TlCu3S2 (C2/m): calculated and measured properties

### Formation energy
| source | value | notes |
|---|---|---|
| lab | -159 kJ/mol, or -0.275 eV/atom | formation enthalpy, 298 K, EMF |
| lab | -145.8 kJ/mol, or -0.2519 eV/atom | formation enthalpy, 298 K, EMF |
| the RPA on formation and cohesion (on r2SCAN's orbitals) | -0.33 eV/atom | calculated |
| GGA-PBEsol | -0.239 eV/atom | calculated |
| HSE06 hybrid DFT | -0.334 eV/atom | calculated |
| PET-OMat-S (machine-learned potential) | -0.227 eV/atom | calculated |
| DFT-LDA | -0.32 eV/atom | calculated |
| r2SCAN+rVV10 | -0.288 eV/atom | calculated |
| PET-MAD-S 1.6 (machine-learned potential) | -0.326 eV/atom | calculated |
| r2SCAN meta-GGA | -0.29 eV/atom | calculated |
| BEEF-vdW | -0.263 eV/atom | calculated |